PET-OMat-S+D3(BJ) (machine-learned potential) gives tetragonal ordered CaS0.5Se0.5 in #123 a volume of 24 Å³/atom. r2SCAN gives Ga3AlB3N7 in R3m (at 4 GPa) a volume of 9 Å³/atom. r2SCAN gives BaNiRhP2 in I-4m2 a volume of 19 Å³/atom. r2SCAN+rVV10 gives hexagonal Ni6BSi2 in #189 a volume of 10 Å³/atom. Experiment gives Ni6BSi2 (P-62m) a volume of 10.38 Å³/atom (diffraction). SOGGA gives AlB2-type HfB2 in #191 (-1% uniaxial strain along [1-100]) a volume of 10 Å³/atom. As measured, unstrained HfB2 (P6/mmm) has a volume of 9.90 Å³/atom (diffraction). CHGNet 0.3.0 (machine-learned potential) predicts that tetragonal KCuCl2 in #122 (+0.75% biaxial strain in the (001) plane) has a volume of 25 Å³/atom. PBEsol predicts that gamma-CsPbI3 (-1% biaxial strain in the (001) plane) has a volume of 43 Å³/atom. When unstrained CsPbI3 (Pnma) is measured, the volume is 44.51 Å³/atom (295 K, diffraction). MS1 gives tetragonal LaCuS2 in #113 a volume of 23 Å³/atom. In the lab, LaCuS2 (P21/c) shows a volume of 20.86 Å³/atom (diffraction).